NiSb4Te7 (P-3m1) (P = 2 GPa) was studied in r2SCAN+rVV10, where its volume strain εV equals -5.299 %. Pt (R-3m) was studied in HSE06, where its cell volume per atom equals 15.2 Å^3/atom. In the lab, Pt (Fm-3m) shows a volume of 15.09 Å³/atom (diffraction). CoCu (Amm2) was studied in PET-OMat-S (machine-learned potential), where its cell volume per atom equals 11.3 Å^3/atom. Cd2BeS2Se (Imm2) was studied in PET-MAD-S 1.6 (machine-learned potential), where its frequency of the lowest Γ-point optical mode (negative values denote imaginary frequencies) equals 56.27 cm-1. Within HSE06, Ag2Au6BiSb (C2) is found to have a formation enthalpy of 0.03 eV atom⁻¹. Within HSE06, alpha-tin selenide (Pnma) (under +1.12% shear between [010] and [001]) is found to have a calculated min. direct gap of 1.408 eV. Experiment gives unstrained SnSe (orthorhombic, Pnma) a smallest direct gap of 1.2 eV (300 K). Ca3ZnO (Pm-3m) was studied in BEEF-vdW, where its formation enthalpy equals -1.27 eV atom⁻¹. HfIn5Rh (P4/mmm) was studied in PBEsol, where its ρ_calc equals 9.606 g cm⁻³, its average nearest-neighbor distance ⟨dNN⟩ equals 2.823 Å, its lattice parameter a equals 4.539 Å, its c-axis length equals 7.179 Å and its avg. NN distance at the Hf site (14 neighbors) equals 3.196 Å. Cl2FeH4O2 (C2/m) (ε = +3% along [001], all other strain components zero) was studied in PBEsol, where its total magnetic moment per atom equals 0.44 Bohr magnetons per atom. Experiment gives unstrained Cl2FeH4O2 (C2/m) a saturation moment per atom of 0.4722 μB (in a saturating field, 4 K, static-field magnetization). Fe6NO (R-3) was studied in LDA, where its density of states within about 0.2 eV of the Fermi energy equals 1.010 states/eV per atom, its spin polarization near the Fermi level equals -22.91 % and its largest local spin magnetic moment μ_spin equals 2.600 μB. Al2GePt2Ta (I4/mmm) was studied in HISS+SOC, where its density of states within about 0.4 eV of the Fermi energy equals 0.297 states/eV per atom. Ag3Ga2Se6Tl (C2/m) was studied in HSE06, where its calculated energy band gap equals 0.00 eV.